Calculated properties

monoclinic AlB2N3 (Cm) / GLLB-SC / calculated direct gap Eg,dir 5.117 eV
hexagonal Xe (P63/mmc), pressurized to 1.5 GPa / HSE06+D3 / calculated energy gap 7.49 eV; vs expt.: Xe (solid) at ambient pressure: band gap 9.3 eV (at normal density)
tetragonal BaSrCaFeO6 (I-4m2) / PET-OMat-S (machine-learned potential) / volume per atom 14.0 Å³ per atom
monoclinic Au5CoCu4Bi2 (Cm) / DFT (r2SCAN) (remark: not the ground state) / density of states within about 0.4 eV of the Fermi energy 0.340 states/eV per atom / spin polarization around the Fermi energy -8.81 % / highest spin magnetic moment among all atomic sites 1.978 Bohr magnetons
rhombohedral KTlInTiCl6 (R3), +2% biaxial (11-20) strain at constant perpendicular cell length / DFT (PBEsol) / magnetic moment 0.10 μ_B/atom
rhombohedral Sb2Se2Te (R-3m), -1% strain applied along the [0001] axis / B3LYP+SOC / calculated direct gap Eg,dir 0.921 eV
wurtzite MgTe, -1.5% strain applied along the [11-20] axis / hybrid DFT (HSE06) / lattice parameter along the a axis 4.578 Å / c-axis length 7.466 Å / mass per unit volume 3.764 g/cc / nearest-neighbor distance averaged over all atoms 2.787 Å / shortest center-to-vertex distance in the Te coordination polyhedron 2.787 Å / longest Te bond length in the first coordination shell 2.800 Å; vs expt.: unstrained MgTe (P63mc): a = 4.54, c = 7.395 Å; unstrained MgTe (wurtzite, P63mc): density 3.85 g/cm³
LaYLiAl (P4mm) / DFT (PBEsol) / volume per atom 25.5 Å³ per atom
tetragonal Pt8Al (I4/mmm), -1% strain applied along the [001] axis / DFT-LDA / density of states within about 0.2 eV of the Fermi energy 0.879 states/eV per atom / strain energy Es 0.696 meV atom⁻¹ / uniaxial stress (+ tensile, − compressive) -1.521 GPa
tetragonal K3AlF6 (I4/m) / evGW@r²SCAN / calculated direct gap Eg,dir 11.97 eV
trigonal KLiIrCl6 (P312) / MACE-MPA-0 (machine-learned potential) / heat of formation -1.23 eV/atom
tetragonal CoIn6 (P4/mmm), -1% strain applied along the [100] axis / hybrid DFT (HSE06) / volume per atom 23.0 Å³ per atom
trigonal MgBi2O6 (P-31m) / DFT (PBEsol) (remark: doubtful: the gap is so narrow that the bands may be inverted) / mh* (harmonic average over directions) 3.461 m₀
tetragonal PtCo3Al4 (P4/mmm), +1.5% strain applied along the [110] axis / DFT (PBEsol) / volume per atom 12.1 Å³ per atom
Mn3MoO6 (R-3) / r²SCAN+rVV10 / heat of formation -2.11 eV/atom
Sn4SSe2Te (R3m) / DFT (r2SCAN) (remark: doubtful: the result may have an error that comes from the set-up or the analysis) / average distance from the Sn site to its first coordination shell 3.048 Å